PBEsol predicts that CNb$_{2}$S MAX phase has a phonon-limited in-plane resistivity ρ$_{ab}$ at 300 K of 21.67 μΩ cm, a phonon resistivity ρ$_{ph}$ parallel to c at T = 300 K of 65.36 μΩ cm, a dimensionless electron–phonon coupling λ$_{el}$-ph of 0.641 and a mean free path l$_{e}$ of conduction electrons at 300 K of 4.696 nm.
mBJ gives trigonal indium aluminum phosphide (InAlP$_{2}$) [P3m1, trigonal] a reciprocal of the direction-averaged inverse hole effective mass of 0.388 m_0.
Experimentally, ClLi (Fm-3m) has a highest zone-centre phonon of 201 cm⁻¹ (film, far-infrared transmission). PBEsol gives rock-salt ClLi (remark: without LO-TO splitting) a maximum zone-center phonon frequency (no LO-TO splitting) of 209 cm⁻¹.
SevenNet-0 (machine-learned potential) predicts that tetragonal CHfNTi [P4/mmm, tetragonal] has a formation energy of -1.4 eV/atom.
As measured, AlAs (F-43m) has a longitudinal speed of sound of 5.7 km/s (approximate, derived from GaAs/AlAs superlattice line frequencies with elastic model, along growth axis, Raman folded acoustic phonons) and a Debye temperature of 417 K (cubic, 300 K). LDA predicts that zinc-blende AlAs [F$\bar{4}$3m, cubic] has a polycrystalline longitudinal elastic wave velocity v$_{l}$ of 5.878 km s⁻¹, a polycrystalline transverse sound velocity of 3.302 km s⁻¹ and a Debye temperature derived from elastic moduli of 388.2 K.
PET-OMat-S+D3(BJ) (machine-learned potential) predicts that rhombohedral copper indium gallium oxide (Cu$_{2}$InGaO$_{4}$) [R$\bar{3}$m, rhombohedral] has a compression modulus of 137 GPa.
PET-OMat-S (machine-learned potential) gives cubic BN [F$\bar{4}$3m, cubic] (under uniaxial strain of -2.4% in the [110] direction) a strain energy of 10.03 meV/atom and a uniaxial stress (+ tensile, − compressive) of -22.60 GPa.
In experiments on CdSe (zincblende, F-43m) at ambient pressure, the band gap is 1.7 eV (300 K). GW (G0W0@PBE) predicts that zinc-blende CdSe [F$\bar{4}$3m, cubic] (external pressure of 4 GPa) has a calculated E$_{g}$^dir of 1.453 eV.
PBE gives CrB-type BaPb [Cmcm] (remark: doubtful) a mean Fermi speed of 3.847 10⁵ m/s.
In the lab, NiTe (P63/mmc) shows a bulk modulus of 103 GPa. PBE gives NiAs-type NiTe [P63/mmc] a compression modulus of 101 GPa.
PBE predicts that B2 RuV [Pm$\bar{3}$m, cubic] ([001]–[110] shear strain: +5.4%) has a N(E) within ~0.2 eV of E$_{F}$ of 1.653 states/eV per atom, a mean Fermi speed of 2.899 10⁵ m/s, a strain energy of 13.21 meV/atom and a shear stress of 5.601 GPa.
As measured, CaS (Fm-3m) at ambient pressure has a band gap of 4.41 eV. AM05 gives rock-salt CaS (external pressure of 2 GPa) a calculated energy gap of 2.1 eV.
CHGNet 0.3.0 (machine-learned potential) gives ScAu2 [I4/mmm] an average volume per atom of 19 A^3/atom.
Measurements on TiCoSb (F-43m) find a highest zone-centre phonon of 264 cm⁻¹ (half-Heusler, 300 K, Raman spectroscopy). PBEsol gives half-Heusler TiCoSb [F-43m] (remark: without LO-TO splitting) a maximum zone-center phonon frequency (no LO-TO splitting) of 264 cm⁻¹.
PBEsol gives zinc-blende GaSb [F-43m] (+2.25% uniaxial strain along [111], other dimensions held) a strain energy of 3.987 meV/atom and a uniaxial stress (+ tensile, − compressive) of 2.169 GPa.
optB88-vdW predicts that RuIr [P-3m1] has a calculated energy gap of 0.0 eV.